## Ba2Au4CuGe3 in P-4m2
DFT-PBEsol results
formation energy: -0.5 eV per atom

## CsMoSO6 in P312
SOGGA results
remark: doubtful
formation energy: -1.5 eV per atom

## wurtzite indium antimonide
PBEsol+D3 results
formation energy: -0.1 eV per atom
measured: InSb (F-43m): formation enthalpy -30.5 kJ/mol (298.15 K)

## CGa4Cl6O in R3m
SevenNet-l3i5+D3(BJ) (machine-learned potential) results
formation energy: -0.8 eV per atom

## Cd2SnZn2Te5 in Cm, Cm order with 53% unlike pairs
PET-MAD-S 1.6 (machine-learned potential) results
formation energy: -0.4 eV per atom

## HfPd3 in Pm-3m
DFT (LDA) results
remark: doubtful: it includes the strain energy of another functional's geometry
formation energy: -0.9 eV per atom
measured: HfPd3 (P63/mmc): formation enthalpy -354 kJ/mol (powder, direct synthesis calorimetry)

## UNi4Al in F-43m
MACE-MPA-0 (machine-learned potential) results
formation energy: -0.3 eV per atom

## RhCu in Pm-3m
DFT-r2SCAN results
formation energy: 0.1 eV per atom